DFT results

monoclinic AlAu2Ca2 (space group C2/c, No. 15) by DFT-r2SCAN → atomic volume 23.3 Å^3/atom
orthorhombic nickel monoboride (NiB) (space group Pnma, No. 62) by DFT-r2SCAN → atomic volume 7.9 Å^3/atom; vs expt.: NiB (Cmcm): volume 8.02 Å³/atom (diffraction)
Cd8Hg2Te3SSe6 (space group Pm) by PET-OMAD-S+D3(BJ) (machine-learned potential) → atomic volume 28.6 Å^3/atom
tetragonal AuHfPtZr (space group P4mm, No. 99) by PET-OMat-S (machine-learned potential) → atomic volume 19.3 Å^3/atom
Bi2SSeTe (space group C2/m) by rev-vdW-DF2 → atomic volume 30.1 Å^3/atom
triclinic AgGaS3Zn (space group P1, No. 1) by DFT (LDA) → atomic volume 19.8 Å^3/atom
trigonal AuIn2Ni (space group P-3m1, No. 164) by DFT-r2SCAN → atomic volume 19.7 Å^3/atom
cubic H6K2LiRh (space group Fm-3m, No. 225) by DFT (LDA) → atomic volume 11.2 Å^3/atom
Nb3VCr2Co2 (space group I4mm) by DFT-r2SCAN (remark: doubtful: a missing or small moment may come from starting with too little spin, or none) → atomic volume 13.8 Å^3/atom
monoclinic Ag2AuRbSe2 (space group C2/m, No. 12) by DFT-HSE06 → atomic volume 33.0 Å^3/atom
B1 zinc selenide by DFT (LDA) → atomic volume 17.9 Å^3/atom; vs expt.: ZnSe (F-43m): volume 22.55 Å³/atom (diffraction)
monoclinic Ge4HgPbSe4Te2 (space group Cm, No. 8) by DFT-PBEsol → atomic volume 24.4 Å^3/atom
rhombohedral lead metastannate (PbSnO3) (space group R-3, No. 148) by SevenNet-0 (machine-learned potential) → atomic volume 18.7 Å^3/atom; vs expt.: PbSnO3 (Fd-3m): volume 15.39 Å³/atom (diffraction)
trigonal PS2Y3 (space group P-3m1, No. 164) by DFT-PBEsol → atomic volume 20.9 Å^3/atom
trigonal RbSTl (space group P3m1, No. 156) by DFT-PBEsol → atomic volume 33.2 Å^3/atom
orthorhombic AuCo4Na3O8 (space group Imm2, No. 44) by DFT-HSE06 → atomic volume 10.1 Å^3/atom
hexagonal uranium disilicide by SevenNet-0 (machine-learned potential) → atomic volume 17.8 Å^3/atom; vs expt.: volume 20.08 Å³/atom (diffraction)
monoclinic BBaCuSe3 (space group C2/m, No. 12) by vdW-DF → atomic volume 27.5 Å^3/atom
tetragonal BGaN2 (space group P-4m2, No. 115) by PBEsol+D3 → atomic volume 8.5 Å^3/atom
monoclinic Cd8Mg2S6SeTe3 (space group Pm, No. 6) by DFT-HSE06 → atomic volume 28.2 Å^3/atom
monoclinic Ag2Au6InSb (space group C2, No. 5) by vdW-DF-cx → atomic volume 18.2 Å^3/atom
monoclinic GePb3S8Se2Sn8Te2 (space group Cm, No. 8) by PET-MAD-S 1.6 (machine-learned potential) → atomic volume 28.4 Å^3/atom
CdHgTe2 (space group I-42d) by Stillinger-Weber (force field) → atomic volume 33.8 Å^3/atom
SrCa2Zn3 (space group P4/mmm) by r2SCAN+rVV10 → atomic volume 25.5 Å^3/atom
HfNb2WSi2 (space group Fmm2) by r2SCAN+D3(BJ)-ATM → atomic volume 16.1 Å^3/atom
orthorhombic CuHf2LaN4 (space group Cmcm, No. 63) by DFT-r2SCAN → atomic volume 12.7 Å^3/atom
AgZnHgGaS2Se2 (space group Cm) by SevenNet-0 (machine-learned potential) → atomic volume 24.6 Å^3/atom
hexagonal GeIrTi (space group P-6m2, No. 187) by DFT-HSE06 → atomic volume 14.8 Å^3/atom
orthorhombic GeHfO8Ti2 (space group Cmmm, No. 65) by DFT-r2SCAN → atomic volume 10.7 Å^3/atom
rhombohedral Ba2Ge6MgN6O6 (space group R-3, No. 148) by MACE-MPA-0 (machine-learned potential) → atomic volume 15.6 Å^3/atom
BaRhB (space group P4/nmm) by DFT-PBEsol → atomic volume 24.0 Å^3/atom
Sr2ZnNAs (space group P21/m) by PET-OMAD-S (machine-learned potential) → atomic volume 22.0 Å^3/atom